- RbRu4O8 [I4/m]: PET-OMAD-S (machine-learned potential) V/N 11.9 Å3/atom
- Ni₃Fe [Fm-3m]: EAM (force field) V/N 11.4 Å3/atom [experimental value: Ni3Fe (Pm-3m): volume 11.14 Å³/atom (diffraction)]
- CoGe₂ [Cmce], at a pressure of 8 GPa: DFT (LDA) density of states within about 0.4 eV of the Fermi energy 0.381 states/eV per atom
- CsCl-type ScRu: DFT-PBE calculated density 7.309 g/cm3, average nearest-neighbor distance ⟨d_NN⟩ 2.783 Å, lattice parameter a 3.213 Å, avg. NN distance at the Sc site (8 neighbors) 2.783 Å [experimental value: density 7.4 g/cm³ (B2), a = 3.203 Å (experimental lattice constant quoted from earlier work)]
- Fe₅Co₄Pt [P4/mmm]: SevenNet-l3i5 (machine-learned potential) lowest ω_opt(Γ) (< 0 if imaginary) 61.49 cm-1
- Ca₄BiAs [I4mm]: DFT-r2SCAN V/N 30.3 Å3/atom
- rhombohedral GeTe, (11-20) in-plane biaxial strain of +1.6%: DFT-PBEsol lattice parameter a 4.205 Å, c 10.66 Å, calculated density 6.181 g/cm3, average nearest-neighbor distance ⟨d_NN⟩ 2.827 Å, distance from germanium to the closest atom in its first coordination shell 2.827 Å, longest center-to-vertex distance in the Ge coordination polyhedron 3.212 Å [experimental value: unstrained GeTe (R3m): density 6.17 g/cm³ (single crystal, 298 K); unstrained GeTe (rhombohedral, R3m): a = 4.164, c = 10.69 Å (298 K, hexagonal axes)]
- Ga₂Al₂SbAs₃ [Cm]: GFN1-xTB (tight binding) V/N 23.9 Å3/atom
- HfZr₅N₆ [P-6m2], (10-10) in-plane biaxial strain of -1%: DFT-PBEsol V/N 11.6 Å3/atom
- PdSe [P42/m], -3.6% uniaxial strain along [110]: DFT-PBEsol density of states within about 0.4 eV of the Fermi energy 0.234 states/eV per atom, strain energy E_s 5.463 meV/atom, uniaxial stress (tension positive) -2.363 GPa
- ordered Si₀.₅Ge₀.₅ [Ama2], under uniaxial strain of -2% in the [010] direction: Tersoff (force field) V/N 21.1 Å3/atom
- ordered Hg₀.₂Cd₀.₈Te [I-4], lattice fixed to that of HgZn₄Te₅: DFT-r2SCAN theoretical min. direct gap 1.343 eV [experimental value: unstrained Hg0.2Cd0.8Te (alloy, F-43m): band gap 1.05 eV (300 K, optical transmission)]
- GaSbSeTe₂ [Imm2], under uniaxial strain of +1.5% in the [001] direction: DFT-PBEsol lattice parameter a 4.095 Å, unit-cell parameter b 5.988 Å, c 21.75 Å, calculated density 6.547 g/cm3, average nearest-neighbor distance ⟨d_NN⟩ 2.892 Å, distance from gallium to the closest atom in its first coordination shell 2.803 Å
- TaAs₂ [I4/mmm]: DFT-PBE bulk modulus B_0 143 GPa
- RuSi2 [Fm-3m]: DFT (LDA) density of states within about 0.2 eV of the Fermi energy 0.725 states/eV per atom, avg. Fermi velocity v_F 5.771 10⁵ m/s
- LiAsF₆ [R-3]: DFT-PBE static k value 6.0
- CdSnSi2O7 [C2]: SevenNet-0 (machine-learned potential) V/N 12.4 Å3/atom
- Zn6SSe2Te3 [P3m1]: PET-OMat-S (machine-learned potential) lowest ω_opt(Γ) (< 0 if imaginary) 27.04 cm-1
- MoReS4, sheet, -3% biaxial strain in its plane: DFT-PBE WF 4.40 eV
- TaOS [Pmn21]: DFT-PBE density of states within about 0.2 eV of the Fermi energy 0.435 states/eV per atom
- RuIrSi4 [R-3m], -0.5% biaxial strain in the (0001) plane: DFT-PBE V/N 15.4 Å3/atom
- ordered Hf₀.₅Zr₀.₅N [P4/mmm]: PW91 theoretical bandgap 0.00 eV
- LaIn₂Sn [P4/mmm], lattice fixed to that of LaSnPb₂: PET-MAD-S 1.6 (machine-learned potential) G_Hill 17.95 GPa, Hill-averaged Young's modulus 45.37 GPa, elastic stiffness c11 59.33 GPa, elastic stiffness c12 26.08 GPa, elastic stiffness c13 18.87 GPa, elastic stiffness c33 45.75 GPa
- L10 NiFe, (001) in-plane biaxial strain of -3%: DFT-r2SCAN net spin moment 1.70 μB/atom [experimental value: unstrained NiFe (alloy, Fm-3m): saturation moment per atom 1.64 μB (magnetic induction)]
- ordered LiCl₀.₅Br₀.₅ [P3m1]: DFT-PBEsol calculated density 2.370 g/cm3, average nearest-neighbor distance ⟨d_NN⟩ 2.405 Å, lattice parameter a 4.033 Å, c 6.429 Å, avg. NN distance at the Li site (4 neighbors) 2.453 Å
- Bi-IV: DFT-PBE lattice parameter a 11.50 Å, unit-cell parameter b 6.756 Å, c 6.696 Å, calculated density 10.67 g/cm3, average nearest-neighbor distance ⟨d_NN⟩ 3.334 Å, minimum pair distance r_min around Bi sites 3.297 Å [experimental value: Bi (Cmce): a = 4.53, c = 4.87 Å (film, 1 layer, 295 K, STM, on the paper's own axes); Bi (R-3m): density 9747 kg/m³]
- thortveitite-type In₂Si₂O₇: DFT-PBEsol V/N 12.1 Å3/atom [experimental value: volume 11.89 Å³/atom (300 K, diffraction)]
- ordered W₀.₅Mo₀.₅S₂ [P-6m2], (0001) in-plane biaxial strain of +2.4%: PBE+D3(BJ) lowest ω_opt(Γ) (< 0 if imaginary) 31.31 cm-1
- α-Ga₂O₃ [R-3c], under uniaxial strain of +2.4% in the [0001] direction: DFT-PBE theoretical min. direct gap 2.398 eV [experimental value: unstrained Ga2O3 (corundum, R-3c): smallest direct gap 5.32 eV]
- TiNiGe₂Si₂ [C2]: DFT (LDA) density of states within about 0.2 eV of the Fermi energy 0.511 states/eV per atom
- Sn₂CGe [P6₃mc]: DFT-PBE density of states within about 0.2 eV of the Fermi energy 0.210 states/eV per atom
- β-BiI [C2/m]: PBE+D3(BJ) V/N 39.4 Å3/atom [experimental value: volume 39.78 Å³/atom (diffraction)]